HSE gives Y3FeMg5 (P-62m, no. 189) (same cell size and shape as Y3FeIn5) a net magnetization of 0.38 μB/atom.

r²SCAN gives Ti2PtNi (P2_1/m, no. 11) a near-Fermi-level density of states (DOS, window half-width ≈ 0.2 eV) of 0.877 states/eV per atom.

rev-vdW-DF2 predicts that C5H13N3O3 (P-1, no. 2) ((001) biaxial strain, ε = -1%) (remark: doubtful) has an electron effective mass m* of 6.36 m_e.

PET-OMat-S (machine-learned potential) gives ordered PdNiSi0.75Ge0.25 (I4mm, no. 107) a C44 of 59.41 GPa, an isotropic Poisson ratio (VRH) of 0.350, a polycrystalline longitudinal sound velocity of 5.418 km s⁻¹, a transverse wave speed cT in a polycrystalline solid of 2.601 km s⁻¹ and a ΘD (elastic) of 369.4 K.

r²SCAN gives Ca4HfPtO8 (P2/m, no. 10) ((010)-plane biaxial strain: -4.5%, cell clamped out of plane) a mean distance to the closest neighbouring atom of 2.097 angstrom, a minimum first-shell coordination distance d_min of Hf of 2.013 angstrom and a first-shell Hf bond distance (max.) of 2.095 angstrom.

GGA-PBEsol predicts that TlGeSbBr6 (P312, no. 149) has a harmonic average of the effective mass of holes over crystal directions of 0.477 m_e.

rVV10 predicts that C4H6I2N2Zn (Cmcm, no. 63) (P = 2 GPa) has a V/N of 14.7 A^3/atom. When C4H6I2N2Zn (Cmcm) at ambient pressure is measured, the volume is 17.37 Å³/atom (220 K, diffraction).

GGA-PBEsol gives BeCdZn2TeSe3 (Pm, no. 6) a formation enthalpy of -0.54 eV per atom.

GGA-PBEsol gives Ca5S4Se (C2/m) a calculated band gap of 2.02 eV.

r²SCAN predicts that Al7P6Sb (R3m, no. 160) has a ρ of 2.724 g/cm3, a mean distance to the closest neighbouring atom of 2.385 angstrom, a unit-cell parameter a of 3.935 angstrom, a c lattice constant of 67.73 angstrom and a mean distance d_avg of the 4 nearest atoms from the Al site of 2.415 angstrom.

r²SCAN gives Ir7Sn (Fm-3m) a formation enthalpy of 0.02 eV per atom.

WC gives Zr2Si (P6_3/mmc, no. 194) a near-Fermi-level density of states (DOS, window half-width ≈ 0.2 eV) of 0.415 states/eV per atom.

r²SCAN+rVV10 predicts that ordered Hf0.5Ti0.5S2 (P-3m1, no. 164) has an electron effective mass m* of 1.06 m_e.

PBEsol+DMFT predicts that KRuO3 (R-3, no. 148) ((0001) biaxial strain, ε = +1.5%) has a maximum long-time d-shell magnetic moment in the paramagnetic phase of 0.286 Bohr magnetons, a maximum instantaneous local moment of a d shell of 1.668 Bohr magnetons and a quasiparticle mass enhancement of 1.286.

GGA-PBEsol predicts that perovskite YCrO3 (-0.8% axial strain in the [100] direction) (remark: not the ground state) has a harmonic average of the effective mass of holes over crystal directions of 2.125 m_e, a maximum atom-resolved spin moment of 2.726 Bohr magnetons, a total energy per atom referenced to zero strain of 0.516 meV per atom and a uniaxial stress (+ tensile, − compressive) of -1.775 GPa. As measured, unstrained YCrO3 (Pnma) has an ordered moment of 2.96 μB (for Cr, 4.2 K).

GGA-PBEsol predicts that CrRu2Ir6 (C2/m, no. 12) ((001) biaxial strain, ε = +0.8%) has a V/N of 13.8 A^3/atom.

PBEsol+DMFT predicts that Co2Zn2SnSi (Amm2) has a maximum long-time d-shell magnetic moment in the paramagnetic phase of 0.128 Bohr magnetons, a maximum instantaneous local moment of a d shell of 1.317 Bohr magnetons and a quasiparticle mass enhancement of 1.278.

r²SCAN predicts that HfVSb (I4/mmm, no. 139) ((110)-plane biaxial strain: +1%, cell clamped out of plane) has a calculated band gap of 0.00 eV.

GGA-PBEsol gives Li2CdGeS3Se (Cm, no. 8) a formation enthalpy of -0.83 eV per atom.

DFT-LDA gives Pb2RuTaO6 (P4/mmm) (remark: doubtful: the smearing may have much effect on the result) a net magnetization of 0.00 μB/atom.

PET-OMat-S (machine-learned potential) predicts that Ta4Re (I4/m) has a formation enthalpy of -0.20 eV per atom.

HSEsol gives CrRu2Rh6 (C2/m, no. 12) a near-Fermi-level density of states (DOS, window half-width ≈ 0.2 eV) of 0.732 states/eV per atom.

HSE predicts that TiAlO3 (R3m) has a calculated band gap of 2.91 eV.

GGA-PBEsol predicts that Ca2CrO4 (I4/mmm, no. 139) (ferromagnetic configuration) has a V/N of 11.4 A^3/atom.

SCAN predicts that Mg4Ta2O9 (P3c1, no. 158) has a calculated direct gap Eg,dir of 4.771 eV.

DFT-LDA predicts that W2SeTe3 (Pm) (+2.25% biaxial strain in the (001) plane) has a near-Fermi-level density of states (DOS, window half-width ≈ 0.2 eV) of 0.247 states/eV per atom.

r²SCAN predicts that ordered Cd0.625Hg0.375S (P3m1, no. 156) (ordered, space group P3m1, 38% unlike pairs) has a formation enthalpy of -0.57 eV per atom.

GGA-PBEsol gives TmAuGe (P6_3mc, no. 186) (remark: doubtful) a near-Fermi-level density of states (DOS, window half-width ≈ 0.2 eV) of 3.181 states/eV per atom.

GFN1-xTB (tight binding) gives willemite-II Si3N4 ((001) biaxial strain, ε = +1%) a total energy per atom referenced to zero strain of 1.945 meV per atom and an average in-plane normal stress (+ tensile, − compressive) of 2.980 GPa.

HSE12 predicts that CuAl2O4 spinel (+1% axial strain in the [001] direction) has a maximum atom-resolved spin moment of 0.802 Bohr magnetons.

GGA-PBEsol predicts that NbMnAl (P6_3/mmc, no. 194) (same cell size and shape as NbMnGa) has a net magnetization of 0.65 μB/atom.

r²SCAN0 gives Cu2MnSiS3Se (Cm, no. 8) (P = 2.5 GPa) a net magnetization of 0.62 μB/atom.